Compound, Symmetry, System, Functional, Remark, Mean electron mass [m_e], expt.
tungsten disulfide, #194, "under biaxial strain of +3.6% in the (0001) plane, other dimensions fixed", DFT-PBE, -, 0.41, -
Tl2LiSbI6, #225, -, DFT (r2SCAN), -, 0.38, -
InAlO3, #12, -, DFT (r2SCAN), -, 0.29, -
GeSiO4, #4, at 12 gigapascals, DFT-PBEsol, -, 0.45, -
phosgenite-type Pb2CO3Br2, -, -, DFT-PBEsol, -, 0.51, -
LaYSc8Ga2N12, C2/m, -, DFT (r2SCAN), -, 0.30, -
rock-salt potassium bromide, -, -, PBE+D3, -, 0.40, "electron mass = 0.7 m_e (polaron, cyclotron resonance)"
AgLiNb2O6, R3, -, optB88-vdW, doubtful, 1.34, -
Zr4O7Se, #25, -, DFT-PBEsol, -, 0.69, -
6H-silicon carbide, #186, -, DFT-PBEsol, -, 0.49, electron mass = 0.61 m_e (6H)
YScTaNbO8, #3, -1.2% [001] uniaxial strain, DFT (r2SCAN), -, 2.21, -
alpha-Ga2O3, R-3c, -, DFT (LDA), -, 0.22, "Ga2O3 (alpha (corundum, rhombohedral), R-3c): electron mass = 0.297 m_e (film, in the basal plane, infrared ellipsometry)"
Ca2ZrTiO6, #123, -, PBE+U, doubtful, 0.75, -
lithium metaarsenate, #167, "(0001) biaxial strain, ε = +0.5%", DFT-PBEsol, -, 0.41, -
CaCdAsI, #25, -, PBE+SOC, -, 0.22, -
BaPbZr2O6, #8, -, mBJ, -, 0.81, -
BAl5N5P, #156, "+2.4% [0001] uniaxial strain, lateral dimensions fixed", DFT (LDA), doubtful, 0.65, -
HfTi2SiO8, #47, -, LAK, -, 1.06, -
Ba2ScNbO6, #123, "(001) biaxial strain, ε = -1%", DFT-PBEsol, doubtful, 0.42, -
YInGa2O6, #164, -, DFT-PBE, -, 0.30, -
Cs3LuBr6, #225, at 0.5 gigapascals, DFT (r2SCAN), -, 0.39, -
cubic BaTiO3, Pm-3m, -, DFT-PBEsol, -, 0.57, BaTiO3 (P4mm): electron mass = 6.5 m_e
Cu2ClI, #99, -, r2SCAN+D4, -, 0.29, -
K3TaO8, #121, -, DFT (r2SCAN), -, 1.48, -
LuAlP2, #156, -, DFT-PBEsol, -, 0.48, -
bromine trifluoride, #36, "+3% [001] uniaxial strain, lateral dimensions fixed", DFT (r2SCAN), -, 1.61, -
HfWO5, #31, -, TPSS, -, 0.72, -
CsCdBr3, P63/mmc, +1% uniaxial strain along [0001], PBE+D3(BJ), -, 0.33, -
AgCuCl2, #115, -, vdW-DF-cx, doubtful: it relaxed to a cell whose proportions differ from the given one's by over 8%, 0.27, -
Ga2GeSiO7, #8, -, AM05, -, 0.33, -
arsenic triselenide, -, 2D sheet, DFT-PBEsol, -, 0.93, -
TiZrO4, #59, -, DFT-PBE, -, 0.95, -